rev-vdW-DF2 run on ordered Sn0.5Ge0.5O (No. 129), +0.8% (001) biaxial strain finished: lattice constant a = 3.759 Å, lattice constant c = 9.181 Å, density = 5.717 g/cm³, mean distance to the nearest neighbour = 2.172 Å, shortest distance from O to its first shell of neighbours = 2.119 Å, longest distance from O to its first shell of neighbours = 2.226 Å
DFT (PBE) run on Ti4B3C (No. 6), +0.8% (001) biaxial strain finished: lattice constant a = 4.574 Å, lattice constant b = 3.008 Å, lattice constant c = 6.042 Å, density = 4.712 g/cm³, mean distance to the nearest neighbour = 2.052 Å, shortest distance from B to its first shell of neighbours = 1.768 Å
DFT (PBEsol) run on Cd6ZnS7 (No. 8) finished: lattice constant a = 17.80 Å, lattice constant b = 4.065 Å, lattice constant c = 9.989 Å, density = 4.782 g/cm³, mean distance to the nearest neighbour = 2.467 Å, β of the conventional cell = 112.1 °
DFT (PBE) run on MgZnTe2 (P-4m2) finished: lattice constant a = 4.472 Å, lattice constant c = 6.392 Å, density = 4.480 g/cm³, mean distance to the nearest neighbour = 2.724 Å, shortest distance from Mg to its first shell of neighbours = 2.801 Å, longest distance from Mg to its first shell of neighbours = 2.801 Å
DFT (PBEsol) run on ScSi2TaO8 (No. 119), +0.75% (110) biaxial strain finished: lattice constant a = 6.487 Å, lattice constant c = 5.961 Å, density = 5.431 g/cm³, mean distance to the nearest neighbour = 1.707 Å, shortest distance from Si to its first shell of neighbours = 1.635 Å, longest distance from Si to its first shell of neighbours = 1.635 Å
DFT (PBE) run on VReIrPt (No. 25) finished: lattice constant a = 2.725 Å, lattice constant b = 4.396 Å, lattice constant c = 4.812 Å, density = 17.99 g/cm³, mean distance to the nearest neighbour = 2.699 Å, shortest distance from Pt to its first shell of neighbours = 2.706 Å
PBE+D3(BJ) run on VSnS4 (No. 156), FM finished: lattice constant a = 3.472 Å, lattice constant c = 11.40 Å, density = 4.156 g/cm³, mean distance to the nearest neighbour = 2.469 Å
DFT (PBE) run on SrPbNb2O6 (P4/mmm) finished: lattice constant a = 4.068 Å, lattice constant c = 8.170 Å, density = 7.083 g/cm³, mean distance to the nearest neighbour = 2.198 Å, shortest distance from Pb to its first shell of neighbours = 2.876 Å, longest distance from Pb to its first shell of neighbours = 2.922 Å
DFT (PBEsol) run on Nb2CO2, sheet finished: lattice constant a = 3.104 Å, mean distance to the nearest neighbour = 2.102 Å, height between the outermost atoms = 4.616 Å, shortest distance from Nb to its first shell of neighbours = 2.082 Å, longest distance from Nb to its first shell of neighbours = 2.184 Å
DFT (PBEsol) run on ordered Ge0.4Si0.6 (No. 12), +2.4% (001) biaxial strain finished: lattice constant a = 20.82 Å, lattice constant b = 4.008 Å, lattice constant c = 5.437 Å, density = 3.495 g/cm³, mean distance to the nearest neighbour = 2.399 Å, shortest distance from Si to its first shell of neighbours = 2.369 Å
DFT (PBEsol) run on NaInB2C2 (No. 164), pressure: 3 GPa finished: lattice constant a = 2.808 Å, lattice constant c = 9.276 Å, density = 4.809 g/cm³, mean distance to the nearest neighbour = 1.985 Å
DFT (PBEsol) run on Cs3AuTe (No. 194) finished: lattice constant a = 8.475 Å, lattice constant c = 9.737 Å, density = 3.966 g/cm³, mean distance to the nearest neighbour = 3.668 Å, shortest distance from Cs to its first shell of neighbours = 3.525 Å, longest distance from Cs to its first shell of neighbours = 3.525 Å
DFT (PBEsol) run on GaAlN2 (Pm), -1.2% biaxial strain in the (010) plane finished: lattice constant a = 7.366 Å, lattice constant b = 3.173 Å, lattice constant c = 7.368 Å, density = 4.822 g/cm³, mean distance to the nearest neighbour = 1.898 Å, shortest distance from Ga to its first shell of neighbours = 1.924 Å
DFT (PBEsol) run on Ni2Si (dinickel silicide) (No. 62), +3% (001) biaxial strain finished: lattice constant a = 5.062 Å, lattice constant b = 3.811 Å, lattice constant c = 6.831 Å, density = 7.331 g/cm³, mean distance to the nearest neighbour = 2.285 Å, shortest distance from Si to its first shell of neighbours = 2.256 Å; vs expt.: Ni2Si (Pnma): a = 5.007 Å (powder XRD at room temperature, on the paper's own axes); unstrained Ni2Si (orthorhombic, Pnma): density 7.23 g/cm³
DFT-LDA run on Hf5CN4 (No. 166), +1.5% (0001) biaxial strain finished: lattice constant a = 3.226 Å, lattice constant c = 38.34 Å, density = 13.84 g/cm³, mean distance to the nearest neighbour = 2.250 Å, shortest distance from C to its first shell of neighbours = 2.258 Å, longest distance from C to its first shell of neighbours = 2.258 Å
DFT (PBEsol) run on Sc2GaAlN4 (P3m1) finished: lattice constant a = 3.317 Å, lattice constant c = 21.04 Å, density = 4.021 g/cm³, mean distance to the nearest neighbour = 1.973 Å, shortest distance from N to its first shell of neighbours = 1.873 Å, longest distance from N to its first shell of neighbours = 2.131 Å
DFT (PBE) run on Mg3FeB8 (No. 65) finished: lattice constant a = 6.747 Å, lattice constant b = 10.50 Å, lattice constant c = 3.029 Å, density = 3.331 g/cm³, mean distance to the nearest neighbour = 1.954 Å, shortest distance from B to its first shell of neighbours = 1.706 Å
r2SCAN meta-GGA run on AgCu2Al3 (No. 42), +1.6% (001) biaxial strain finished: lattice constant a = 4.802 Å, lattice constant b = 9.040 Å, lattice constant c = 8.271 Å, density = 5.844 g/cm³, mean distance to the nearest neighbour = 2.520 Å, shortest distance from Cu to its first shell of neighbours = 2.401 Å
DFT (PBE) run on paraelectric LN, -2% (11-20) biaxial strain finished: lattice constant a = 5.160 Å, lattice constant c = 13.51 Å, density = 4.656 g/cm³, mean distance to the nearest neighbour = 1.959 Å, shortest distance from Li to its first shell of neighbours = 1.951 Å, longest distance from Li to its first shell of neighbours = 1.971 Å; vs expt.: unstrained LiNbO3 (R-3c): a = 5.138, c = 13.499 Å (diffraction); unstrained LiNbO3 (R3c): density 4.7 g/cm³ (single crystal, Li-deficient)
DFT (PBEsol) run on GeSi2N4 (No. 6) finished: lattice constant a = 7.760 Å, lattice constant b = 2.968 Å, lattice constant c = 7.769 Å, density = 3.953 g/cm³, mean distance to the nearest neighbour = 1.755 Å, β of the conventional cell = 119.8 °
DFT (PBEsol) run on SrIrCd4 (No. 51), +1.5% (001) biaxial strain finished: lattice constant a = 8.661 Å, lattice constant b = 4.386 Å, lattice constant c = 7.370 Å, density = 8.654 g/cm³, mean distance to the nearest neighbour = 2.786 Å, shortest distance from Cd to its first shell of neighbours = 2.644 Å
DFT (PBEsol) run on Bi2MnFeO6 (No. 146) finished: lattice constant a = 5.492 Å, lattice constant c = 13.42 Å, density = 8.880 g/cm³, mean distance to the nearest neighbour = 2.022 Å, shortest distance from O to its first shell of neighbours = 1.923 Å, longest distance from O to its first shell of neighbours = 2.071 Å
r2SCAN meta-GGA run on umangite (Cu3Se2), -1% (001) biaxial strain finished: lattice constant a = 6.268 Å, lattice constant c = 4.378 Å, density = 6.731 g/cm³, mean distance to the nearest neighbour = 2.437 Å, shortest distance from Cu to its first shell of neighbours = 2.419 Å, longest distance from Cu to its first shell of neighbours = 2.618 Å; vs expt.: unstrained Cu3Se2 (umangite, P-421m): density 6.604 g/cm³ (X-ray density); unstrained Cu3Se2 (umangite, tetragonal, P-421m): a = 6.402, c = 4.276 Å
r2SCAN meta-GGA run on Cu2ZnSnSe4 (CZTSe) (No. 42) finished: lattice constant a = 8.049 Å, lattice constant b = 8.050 Å, lattice constant c = 11.42 Å, density = 5.629 g/cm³, mean distance to the nearest neighbour = 2.439 Å; vs expt.: Cu2ZnSnSe4 (tetragonal, I-4): density 5.62 g/cm³ (experimental)